r2SCAN run on tetragonal ZnLiPS₄ [I4̄, no. 82] finished: calculated minimum direct energy gap = 3.50 eV
HSE06 run on monoclinic UTl₃KO₅ [Cm, no. 8] finished: calculated minimum direct energy gap = 3.02 eV
HSE06 run on triclinic HgTeO₂F₄ [P1̄, no. 2] finished: calculated minimum direct energy gap = 4.33 eV
HSE06 run on PbSnI4 [C2/m] finished: calculated minimum direct energy gap = 2.59 eV
r²SCAN+rVV10 run on NaTbCl4 [P-1] (remark: 4f levels left out) finished: calculated minimum direct energy gap = 5.01 eV
HSE06 run on cubic PbSb₂F₁₂ [Pa3̄, no. 205] finished: calculated minimum direct energy gap = 6.78 eV
HSE06 run on rhombohedral SnHgF₆ [R3̄, no. 148] finished: calculated minimum direct energy gap = 4.52 eV
HSE06 run on hexagonal Al₃BC₃ [P6₃/mmc, no. 194] finished: calculated minimum direct energy gap = 3.23 eV
HSE06 run on Ba2PI [R-3m] finished: calculated minimum direct energy gap = 1.91 eV
HSE06 run on rock-salt AgCl [Fm-3m] finished: calculated minimum direct energy gap = 4.53 eV, calculated band gap in the presence of spin-orbit coupling = 2.38 eV [observed: smallest direct gap = 5.1 eV (roughly, at an unstated temperature, from the absorption edge), band gap = 3.2 eV (298 K)]
r2SCAN run on cubic PdRb₂F₆ [Fm3̄m, no. 225] finished: calculated minimum direct energy gap = 2.82 eV
HSE06 run on cubic SrCsH₃ [Pm3̄m, no. 221] finished: calculated minimum direct energy gap = 3.83 eV
HSE06 run on rhombohedral NbRbO₃ [R3m, no. 160] finished: calculated minimum direct energy gap = 4.85 eV
HSE06 run on trigonal AlAgS₂ [P3m1, no. 156] finished: calculated minimum direct energy gap = 2.97 eV [observed: AlAgS2 (I-42d): band gap = 3.19 eV (single crystal, 300 K, thermoreflectance)]
HSE06 run on tetragonal V₂ThCdO₈ [I4̄m2, no. 119] finished: calculated minimum direct energy gap = 4.62 eV
HSE06 run on rhombohedral Mg₂P₂Se₆ [R3̄, no. 148] finished: calculated minimum direct energy gap = 3.01 eV